Simulation summary

formula	symmetry	system	method	remark	result	expt.
ZrPtS4	P2/m	+2% equibiaxial strain in (100)	GW (G₀W₀@PBE)	-	calculated minimum direct band gap 1.659 eV	-
ZrTiSe2Te2	P-3m1	-	LDA+SOC	-	D(E) averaged from about 0.2 eV below to about 0.2 eV above EF 0.539 states/eV per atom	-
wolframite-type MnMoO4	P2/c	-	SCAN	-	net spin moment 0.83 Bohr magnetons per atom	-
SnGa4S7	Pc	+2% equibiaxial strain in (001)	MACE-MPA-0 (machine-learned potential)	-	V/N 25.4 Å3/atom	unstrained SnGa4S7 (Pc): volume 22.91 Å³/atom (293 K, diffraction)
Hf3Ni4Ge4	Immm	-	rSCAN	-	D(E) averaged from about 0.4 eV below to about 0.4 eV above EF 0.374 states/eV per atom	-
C12H16CdN2Se8	C2/m	-	rVV10	-	hole eff. mass (directional harmonic avg.) 0.989 m_e	-
La2Si2O7	C2/m	-	PBEsol+SOC	-	calculated minimum direct band gap 4.645 eV	-
D019 MoCo3	-	+1% equibiaxial strain in (0001)	r2SCAN	-	net spin moment 0.43 Bohr magnetons per atom	-
C10H15N3S8	P1	-	v2-sregTM	doubtful	me* 3.19 m_e	-
PtPd2Tl	P4/mmm	-	r2SCAN	-	crystallographic density Dx 15.22 g/cc; avg. NN distance rNN 2.851 Å; a-axis lattice constant 4.112 Å; c 3.950 Å; average Tl-site bond length (12 nearest neighbors) 2.870 Å	-
RbMg4Bi3	P4/mmm	-	LDA	-	me* 0.35 m_e	-
Ca4SbBr5	C2/m	-	HSE06	-	formation enthalpy -2.00 eV per atom	-
TiNbC	P-3m1	P-3m1 order with 12% unlike pairs	vdW-DF-cx	-	D(E) averaged from about 0.4 eV below to about 0.4 eV above EF 0.766 states/eV per atom	-
Ti2CuAl	Pmmm	-1.5% equibiaxial strain in (001)	EAM (force field)	doubtful: it relaxed to a cell whose proportions differ from the given one's by over 8%	V/N 16.0 Å3/atom	-
IrPtNi4Al6	I4mm	-	PET-OMat-S (machine-learned potential)	-	frequency of the lowest Γ-point optical mode (negative values denote imaginary frequencies) 88.40 1/cm	-
C4N4O4Si	P21/c	-	B3LYP	-	calculated bandgap energy 7.56 eV	-
TiMo4In	F-43m	-	AM05	-	D(E) averaged from about 0.2 eV below to about 0.2 eV above EF 0.855 states/eV per atom	-
SnSeO5	C2/c	at a pressure of 3 GPa	r2SCAN	-	a-axis lattice constant 6.845 Å; cell length b 8.612 Å; c 7.094 Å; crystallographic density Dx 4.809 g/cc; avg. NN distance rNN 1.729 Å; minimum first-shell distance around Sn 1.926 Å	-
C26H12Br4FeO2S12	C2/c	-	HSE06+D3(BJ)	-	net spin moment 0.07 Bohr magnetons per atom	-
AuCuFe2O4	P-6m2	-	SCAN+rVV10	-	D(E) averaged from about 0.2 eV below to about 0.2 eV above EF 0.322 states/eV per atom; spin polarization P close to the Fermi level -62.64 %; maximum spin magnetic moment on a single atom 4.105 μB	-
LaRuZn4	F-43m	-	OFR2	-	D(E) averaged from about 0.2 eV below to about 0.2 eV above EF 0.610 states/eV per atom	-
Ir3Co	I4/mmm	+2% uniaxial strain along [001]	r2SCAN	-	net spin moment 0.63 Bohr magnetons per atom	-
Ta4Au	Fmmm	+1.6% biaxial strain in the (001) plane	r2SCAN	-	V/N 18.2 Å3/atom	-
InAl7As7P	Cm	+1.5% equibiaxial strain in (100)	HSE06	-	calculated bandgap energy 2.05 eV	-